First-principles data

formula  space group  case  method  remark  result  expt.
BiInS3  -  free-standing 2D crystal, lattice parameters set to BiInSe3 values  HSE06+D4  -  calculated lowest direct band-gap energy E_dir 2.226 eV  -
rhombohedral AsFeNi2O6  R3  -  r2SCAN meta-GGA  -  largest local spin magnetic moment μ_spin 1.633 Bohr magnetons  -
monoclinic ordered TaMoSe0.5Te3.5  Pm  (001) plane strained biaxially by +1.5%  optB88-vdW  -  density of states within about 0.4 eV of the Fermi energy 0.472 states/eV per atom  -
GaInN2  R-3m  -  DFT (PBEsol)  -  lowest zone-center optical phonon frequency (negative if imaginary) 126.4 cm⁻¹  -
shandite-type Ni3Sn2S2  R-3m  +1% biaxial strain in the (10-10) plane  DFT (PBEsol)  -  cell volume per atom 16.0 Å³/atom  unstrained Ni3Sn2S2 (R-3m): volume = 16.25 Å³/atom (diffraction)
rhombohedral YLuO3  R3c  +1.5% uniaxial deformation along [11-20]  PET-MAD-S 1.6+D3(BJ) (machine-learned potential)  -  ΔE vs. the undeformed cell 1.879 meV atom⁻¹; σ (uniaxial, tension positive) 2.931 GPa  -
orthorhombic LiFeNbO4  Imma  [100] axis strained by +2.4%, remaining dimensions unchanged  DFT-LDA  -  calculated bandgap energy 0.00 eV  -
monoclinic ordered PtNiGe0.5Si1.5  Pm  -  PBE+rVV10L  -  density of states within about 0.2 eV of the Fermi energy 0.242 states/eV per atom  -
cubic PbTiO3  -  starting symmetry: Pmmm  DFT (PBE)  doubtful: it includes the strain energy of another functional's geometry  ΔE_f -2.25 eV atom⁻¹  PbTiO3 (tetragonal, P4mm): formation enthalpy = -1145.2 kJ/mol (298 K)
orthorhombic ordered Hf0.5Zr0.25Ti0.25O2  C222  (001) plane strained biaxially by +0.5%  r2SCAN meta-GGA  doubtful  direction-averaged hole mass m_h (harmonic mean) 2.987 m0  -
trigonal CdPbSSe  P3m1  -  DFT (PBE)  -  cell volume per atom 32.5 Å³/atom  -
orthorhombic NbCrN2  Pmm2  +1.2% uniaxial deformation along [001]  r2SCAN meta-GGA  -  density of states within about 0.2 eV of the Fermi energy 0.467 states/eV per atom; mean Fermi velocity ⟨v_F⟩ 2.666 10⁵ m/s  -